evGW0@r²SCAN gives a S_Se center (site 1 of 2) in CdSe in Pmmn (1 in 12) a calculated largest spacing between adjacent energy levels near the Fermi level of 1.486 eV and a calculated energy gap between occupied and unoccupied states of 1.486 eV. In the lab, undoped CdSe (phase not stated) shows a band gap of 1.7 eV (bulk macrocrystals). HSE gives a neutral Al vacancy in YAlO3 in R-3c (40-atom cell) a calculated largest spacing between adjacent energy levels near the Fermi level of 5.316 eV, a calculated energy gap between occupied and unoccupied states of 0.738 eV, a total spin magnetic moment of the cell of 3 Bohr magnetons and a largest local magnetic moment (spin contribution) of 0.372 Bohr magnetons. HSE gives Li3MnO4 in Pmn2_1 a calculated largest spacing between adjacent energy levels near the Fermi level of 3.617 eV, a calculated energy gap between occupied and unoccupied states of 3.617 eV and a largest local magnetic moment (spin contribution) of 1.666 Bohr magnetons. mTASK predicts that a Ca_Mg center in HfMgN2 in I4_1/amd (25% Ca) has a calculated largest spacing between adjacent energy levels near the Fermi level of 1.525 eV and a calculated energy gap between occupied and unoccupied states of 1.525 eV. GGA-PBEsol gives a freestanding sheet of CoMn2O6 (remark: doubtful) a calculated largest spacing between adjacent energy levels near the Fermi level of 0.636 eV. M06-2X gives a Zn_Cd center (site 1 of 3) in Cd6S5Se in P-4m2 (1 in 12) a calculated largest spacing between adjacent energy levels near the Fermi level of 4.237 eV and a calculated energy gap between occupied and unoccupied states of 4.237 eV. r²SCAN gives a neutral Vac_Ti center in Lu2O5Ti in C2/c (32-atom cell) a calculated largest spacing between adjacent energy levels near the Fermi level of 1.889 eV. HISS predicts that a neutral Vac_O center (next to 1 Si) in GeO8Si2Sn in P-4 (24-atom cell) has a calculated largest spacing between adjacent energy levels near the Fermi level of 5.987 eV and a calculated energy gap between occupied and unoccupied states of 5.987 eV. GGA-PBEsol gives a Se_Br center (6-fold site) in BaBr5CsLi2 in P4/mmm (1 in 20) a calculated largest spacing between adjacent energy levels near the Fermi level of 3.259 eV and a calculated energy gap between occupied and unoccupied states of 0.000 eV. HISS gives a P_Te center (site 1 of 3) in Al4Ga4Se5Te3 in P3m1 (1 in 9) a calculated largest spacing between adjacent energy levels near the Fermi level of 0.707 eV, a calculated energy gap between occupied and unoccupied states of 0.332 eV and a largest local magnetic moment (spin contribution) of 0.321 Bohr magnetons. HSE gives a neutral Vac_Te center in CdHgSTe in R3m (28-atom cell) a calculated largest spacing between adjacent energy levels near the Fermi level of 1.669 eV and a calculated energy gap between occupied and unoccupied states of 1.669 eV. HSE gives O3SiZn in Ibam a calculated largest spacing between adjacent energy levels near the Fermi level of 5.375 eV and a calculated energy gap between occupied and unoccupied states of 5.375 eV. r²SCAN predicts that ε-MoO3 has a calculated largest spacing between adjacent energy levels near the Fermi level of 2.333 eV and a calculated energy gap between occupied and unoccupied states of 2.333 eV. In the lab, MoO3 (Pnma) shows a band gap of 2.9 eV (direct). GGA-PBEsol gives a Se_P center (next to 4 In) in AsGaIn4P4 in I-4m2 (1 in 12) (remark: doubtful: it relaxed to a cell whose proportions differ from the given one's by over 8%) a calculated largest spacing between adjacent energy levels near the Fermi level of 0.309 eV and a calculated energy gap between occupied and unoccupied states of 0.000 eV. optB86b-vdW predicts that a Ge_Si center in Lu2O5Si in P2_1/c (1 in 4) has a calculated largest spacing between adjacent energy levels near the Fermi level of 4.178 eV and a calculated energy gap between occupied and unoccupied states of 4.178 eV. In experiments on undoped Lu2O5Si (C2/c), the optical gap is 6.6 eV (8 K). HSE06+D3(BJ) gives a neutral Li_i center in Br6HfV in P-31m (24-atom cell) a calculated largest spacing between adjacent energy levels near the Fermi level of 1.590 eV, a total spin magnetic moment of the cell of 8 Bohr magnetons and a largest local magnetic moment (spin contribution) of 2.526 Bohr magnetons. HISS predicts that AsMnO6Sr2 in I4/m has a calculated largest spacing between adjacent energy levels near the Fermi level of 1.181 eV, a calculated energy gap between occupied and unoccupied states of 1.181 eV and a largest local magnetic moment (spin contribution) of 3.503 Bohr magnetons. PBE0 gives a neutral Vac_Pb center (next to 2 S and 4 Se) in Pb3S2Se2Sn in Cmmm (32-atom cell) a calculated largest spacing between adjacent energy levels near the Fermi level of 1.182 eV and a calculated energy gap between occupied and unoccupied states of 1.182 eV. MGGAC predicts that a neutral Vac_Pb center (site 6 of 7) in Pb7Se3SnTe5 in P1 (32-atom cell) has a calculated largest spacing between adjacent energy levels near the Fermi level of 0.662 eV and a calculated energy gap between occupied and unoccupied states of 0.000 eV. r²SCAN predicts that NbO10SbTa2 in Cm has a calculated largest spacing between adjacent energy levels near the Fermi level of 2.745 eV and a calculated energy gap between occupied and unoccupied states of 2.745 eV. DD-RSH-CAM gives a Br_S center in stannite-type Ag2S4SnZn (1 in 16) a calculated largest spacing between adjacent energy levels near the Fermi level of 0.481 eV and a calculated energy gap between occupied and unoccupied states of 0.000 eV. HSE predicts that a S_P center (next to 2 Ga and 2 In) in AlGaIn2P4 in Amm2 (1 in 24) has a calculated largest spacing between adjacent energy levels near the Fermi level of 1.703 eV and a calculated energy gap between occupied and unoccupied states of 0.000 eV. Measurements on undoped Al0.25Ga0.25In0.5P (alloy, F-43m) find a band gap of 2.25 eV (disordered alloy, at direct-indirect crossover composition). GGA-PBEsol gives an Au_Hg center in HgS2SeZn2 in P3m1 (1 in 4) (remark: doubtful: the moment doesn't fit the electron count, so bands are partly filled on this k-mesh) a calculated largest spacing between adjacent energy levels near the Fermi level of 0.318 eV and a calculated energy gap between occupied and unoccupied states of 0.000 eV. B3LYP gives a Se_Li center in antifluorite Li2O (1 in 16) (remark: doubtful: the run may have ended in a false, metastable or unconverged electronic or spin state) a calculated largest spacing between adjacent energy levels near the Fermi level of 3.135 eV, a calculated energy gap between occupied and unoccupied states of 0.000 eV, a total spin magnetic moment of the cell of 0.500 Bohr magnetons and a largest local magnetic moment (spin contribution) of 0.199 Bohr magnetons. Experiment gives undoped Li2O (Fm-3m) a band gap of 8.0 eV (single crystal). DD-r²SCANH predicts that an I_Se center (6-fold site) in CsGaSe2 in C2 (1 in 16) (remark: doubtful) has a calculated largest spacing between adjacent energy levels near the Fermi level of 2.343 eV. HSE predicts that an Au_Cd center (next to 1 S and 3 Te) in Cd3S2Te6Zn5 in Cm (1 in 6) has a calculated largest spacing between adjacent energy levels near the Fermi level of 0.826 eV and a calculated energy gap between occupied and unoccupied states of 0.000 eV. r²SCAN+rVV10 gives a F_O center (site 1 of 4) in K2O2Pb in P-1 (1 in 16) a calculated largest spacing between adjacent energy levels near the Fermi level of 1.219 eV and a calculated energy gap between occupied and unoccupied states of 0.814 eV. HSE06+D3(BJ) gives a neutral Vac_Br center in Br6Li2Pd in P-31m (27-atom cell) a calculated largest spacing between adjacent energy levels near the Fermi level of 1.533 eV, a calculated energy gap between occupied and unoccupied states of 1.533 eV, a total spin magnetic moment of the cell of 1 Bohr magnetons and a largest local magnetic moment (spin contribution) of 0.448 Bohr magnetons. HSE predicts that a Si_Al center (site 1 of 2) in Al2As3In4P3 in P3m1 (1 in 8) (remark: doubtful) has a calculated largest spacing between adjacent energy levels near the Fermi level of 0.514 eV, a total spin magnetic moment of the cell of 0.000 Bohr magnetons and a largest local magnetic moment (spin contribution) of 0.000 Bohr magnetons. GW (G0W0@r²SCAN) gives Cs6Fe2O5 in Cm a calculated largest spacing between adjacent energy levels near the Fermi level of 2.422 eV and a calculated energy gap between occupied and unoccupied states of 2.422 eV. BEEF-vdW gives an Y_In center in InPS2Se2 in P1 (1 in 6) a calculated largest spacing between adjacent energy levels near the Fermi level of 1.951 eV and a calculated energy gap between occupied and unoccupied states of 1.951 eV. r²SCAN gives a neutral Vac_Nb center (site 2 of 2) in LuNb2O8Y in P2 (24-atom cell) a calculated largest spacing between adjacent energy levels near the Fermi level of 1.967 eV and a calculated energy gap between occupied and unoccupied states of 0.111 eV.